[PW91] Fe2CsAs2 (I4/mmm), (101) surface plane, 3.6-Å-thick slab: net spin moment = 0.90 Bohr magnetons per atom
[rev-vdW-DF2] WMoO6 (Pm), sheet, 2 layers (remark: doubtful): ionisation energy = 7.87 eV
[PBEsol] NbHfCN (R3m), neutral V_C, 28 atoms/cell: N(E) within ~0.4 eV of E_F = 0.358 states/eV per atom
[PBE+D3(BJ)] ZrHfS2Te2 (Pm), free-standing 2D crystal, layer number N = 1 (remark: doubtful): work function Φ = 4.63 eV
[PET-OMat-S+D3(BJ) (machine-learned potential)] cubic perovskite TiSrO3: compression modulus = 175 GPa; vs lab value: bulk modulus = 183 GPa (cubic, polycrystal, 293 K, isotropic average from single-crystal data)
[LDA] Cs2TeCl6 (Fm-3m), (111) surface, 17.4 Å film: ionisation energy = 6.23 eV
[HSE06@PBE] MgTe, (110) surface slab, slab thickness of about 12 Å: computed smallest valence-to-conduction band gap at the same k-point = 1.241 eV
[PBEsol] ordered Hf0.6Zr0.4N (C2/m), neutral V_N (next to 2 Hf and 4 Zr), 30 atoms/cell: N(E) within ~0.4 eV of E_F = 0.330 states/eV per atom
[rev-vdW-DF2] CdPbBr4 (P2/m), neutral V_Cd, relative to the pure elements, supercell of 24 atoms: formation energy E_f = 3.80 eV
[PBE] SnMnCl6 (R3), free-standing 2D crystal, layer number N = 1: net spin moment = 0.62 Bohr magnetons per atom
[PBE] SnZrSr2O6 (I4/m): E_mix (ref. SrSnO3 and SrZrO3, both I4/mcm) = -17.92 meV/atom
[r2SCAN] dhcp Al (P63/mmc), neutral Al vacancy (site 1 of 2), 36-atom cell, from the pure elements (remark: doubtful): formation energy E_f = 0.82 eV
[r2SCAN] RuMo (P-6m2): volume per atom = 14.5 Å³/atom
[PBEsol] Ni2CaSi2 (I4/mmm): a = 3.947 angstrom, length of lattice vector c = 9.577 angstrom, ρ = 4.754 g cm⁻³, mean nearest-neighbour distance = 2.438 angstrom, minimum interatomic distance = 2.283 angstrom; vs lab value: a = 3.987, c = 9.672 Å (diffraction)
[GFN1-xTB (tight binding)] W3NbS4Se4 (Pm), neutral Se_W (next to 2 S and 4 Se), 24 atoms/cell: N(E) within ~0.4 eV of E_F = 0.431 states/eV per atom
[vdW-DF-C09] ordered Zr0.5Ti0.5O2 (P21) (remark: doubtful: it includes the strain energy of another functional's geometry): formation enthalpy = -3.54 eV atom⁻¹; vs lab value: ZrTiO4 (orthorhombic alpha-PbO2 type, disordered, Pbcn): formation enthalpy = -2015 kJ/mol, or -3.481 eV/atom (powder, 298 K, oxide-melt solution calorimetry with tabulated oxide enthalpies)
[PBE+U] VF4, free-standing 2D crystal: E_vac − E_CBM = 6.33 eV
[r2SCAN] ReMoS2Te2 (Imm2), P_S (next to 2 Mo and 1 Re), site fraction 1/8: a = 7.014 angstrom, b lattice parameter = 7.371 angstrom, length of lattice vector c = 10.30 angstrom, doped-site bond distance d_avg, averaged over the 3 nearest neighbours = 2.361 angstrom, relative variation of the volume per atom = -0.035 %
[LDA] Al2O3 (R3m): computed max. energy gap near E_F = 4.215 eV, computed HOMO-LUMO energy gap ΔE_HL = 4.215 eV; vs lab value: Al2O3 (alpha (corundum), R-3c): optical gap = 8.7 eV (optical absorption)
[PBE] Sr2PH (P3m1), (11-20) surface plane, 4.4-Å-thick slab: E_vac − E_CBM = 1.75 eV
[PBEsol] Li2HOI (Pnma), (001) surface, 13.0 Å film: E_vac − E_CBM = 1.98 eV
[r2SCAN] SnO2 (Pbca), (010) surface plane, 4.8-Å-thick slab: ionisation energy = 8.62 eV; vs lab value: SnO2 (P42/mnm): ionisation energy = 8.6 eV
[PBEsol] PtI2 (P-1), Au substituting for Pt, 1 in 12 (remark: doubtful): computed max. energy gap near E_F = 0.515 eV
[r2SCAN+rVV10] YLaGeI2 (R3m), free-standing 2D crystal, layer number N = 1 (remark: doubtful): E_vac − E_CBM = 4.29 eV
[PBE] bcc Mo, Mn_Mo, site fraction 1/32: substitutional energy = 0.41 eV
[PBEsol] CaF2-type CoSi2: N(E) within ~0.4 eV of E_F = 0.368 states/eV per atom
[PBE] HfTiGe2Si2 (C2), (100) surface, 8.8 Å film: N(E) within ~0.2 eV of E_F = 0.502 states/eV per atom
[PBE] RhRuO4 (P21/c), (001) surface plane, 10.3-Å-thick slab: mean nearest-neighbour distance = 1.924 angstrom, z_max − z_min of the slab's atomic positions = 9.165 angstrom, minimum interatomic distance = 1.837 angstrom
[PBEsol] ZrTe (P-6m2), (11-20) surface plane, 11.4-Å-thick slab (remark: doubtful: it includes the strain energy of another functional's geometry): specific surface energy = 1.25 J/m^2
[HSE06@PBE] ordered Hf0.25Zr0.75O2 (Pmm2), neutral V_O (site 5 of 6), 24 atoms/cell: computed max. energy gap near E_F = 3.492 eV, computed HOMO-LUMO energy gap ΔE_HL = 1.822 eV
[LDA] Si2CGe (R3m): a = 3.332 angstrom, length of lattice vector c = 18.04 angstrom
[PBE+D3(BJ)] Si4O7N (P1), pair in the middle configuration: M_tot per cell = 2 Bohr magnetons, highest spin moment of any atom = 0.914 Bohr magnetons